{"formula": "Cs2SnTe4Zn", "sg": "I-42m", "xc": "PET-OMat-S (machine-learned potential)", "formation energy [eV/atom]": -0.67}
{"formula": "Ir2Sc3Zn", "sg": "P4/mmm", "xc": "DFT-r2SCAN", "formation energy [eV/atom]": -0.92}
{"formula": "ordered LaIn0.5Ga0.5", "sg": "P4/mmm", "xc": "DFT-r2SCAN", "formation energy [eV/atom]": -0.63}
{"formula": "Au2BaS2Se2Si", "sg": "P21212", "xc": "DFT-HSE06", "formation energy [eV/atom]": -0.91}
{"formula": "Cu15In4", "sg": "P4/mmm", "xc": "DFT-HSE06", "formation energy [eV/atom]": 0.03}
{"formula": "AsBiRu", "sg": "P21/c", "xc": "r2SCAN+SOC", "remark": "doubtful: it includes the strain energy of another functional's geometry", "formation energy [eV/atom]": -0.13}
{"formula": "ZnIr2Sn2", "sg": "P-3m1", "xc": "DFT (LDA)", "remark": "doubtful: it includes the strain energy of another functional's geometry", "formation energy [eV/atom]": -0.19}
{"formula": "Ba3Cu4Sb4", "sg": "C2/m", "xc": "DFT-HSE06", "remark": "doubtful: it includes the strain energy of another functional's geometry", "formation energy [eV/atom]": -0.72}
{"formula": "ordered Ga0.4Al0.6N", "sg": "C2/m", "xc": "PET-OMat-S (machine-learned potential)", "formation energy [eV/atom]": -0.76}
{"formula": "GeNi3Sc2", "sg": "P63/mmc", "xc": "TM", "remark": "doubtful: it includes the strain energy of another functional's geometry", "formation energy [eV/atom]": -0.69}
{"formula": "In2Pd2Zn", "sg": "P4/mbm", "xc": "DFT-r2SCAN", "formation energy [eV/atom]": -0.46}
{"formula": "Ta3Al2C", "sg": "P4132", "xc": "DFT (LDA)", "remark": "doubtful: it includes the strain energy of another functional's geometry", "formation energy [eV/atom]": -0.49}
{"formula": "CaNb2O6", "sg": "C2/m", "xc": "DFT-PBEsol", "formation energy [eV/atom]": -2.97, "measured": "CaNb2O6 (Pbcn): formation enthalpy = -2664 kJ/mol (powder, 298.15 K)"}
{"formula": "B5CSi4Ti10", "sg": "Pm", "xc": "r2SCAN+D3(BJ)-ATM", "remark": "doubtful: it includes the strain energy of another functional's geometry", "formation energy [eV/atom]": -0.59}
{"formula": "Mn5Ti3", "sg": "Im-3m", "xc": "DFT-r2SCAN", "formation energy [eV/atom]": 0.06}
{"formula": "Nb2WS4Se2", "sg": "Cm", "xc": "DFT-r2SCAN", "remark": "doubtful: it includes the strain energy of another functional's geometry", "formation energy [eV/atom]": -1.02}
{"formula": "ScBr2I", "sg": "C2/m", "case": "sheet, 1 layer", "xc": "optPBE-vdW", "remark": "doubtful: it includes the strain energy of another functional's geometry", "formation energy [eV/atom]": -1.84}
{"formula": "Cu3P2Y", "sg": "P-3m1", "xc": "r2SCAN+rVV10", "formation energy [eV/atom]": -0.67}
{"formula": "Cs3La3S5Te", "sg": "Cm", "xc": "DFT-HSE06", "formation energy [eV/atom]": -1.99}
{"formula": "Cd3S2Te", "sg": "Fdd2", "xc": "DFT-HSE06", "remark": "doubtful: it includes the strain energy of another functional's geometry", "formation energy [eV/atom]": -0.67}
{"formula": "TiCoGe", "sg": "Pnma", "xc": "DFT-HSE06", "remark": "doubtful: it includes the strain energy of another functional's geometry", "formation energy [eV/atom]": -0.46}
{"formula": "δ′-O3SiSr", "sg": "P21/c", "xc": "DFT-r2SCAN", "formation energy [eV/atom]": -3.25, "measured": "O3SiSr (C2/c): formation enthalpy = -371.2 kcal/mol, or -3.219 eV/atom (single crystal, 298 K)"}
{"formula": "Bi3Ir4SbSe4", "sg": "R3", "xc": "DFT-r2SCAN", "formation energy [eV/atom]": -0.38}
{"formula": "NbTa2Te4", "sg": "Pm", "xc": "PET-OMat-S (machine-learned potential)", "formation energy [eV/atom]": -0.36}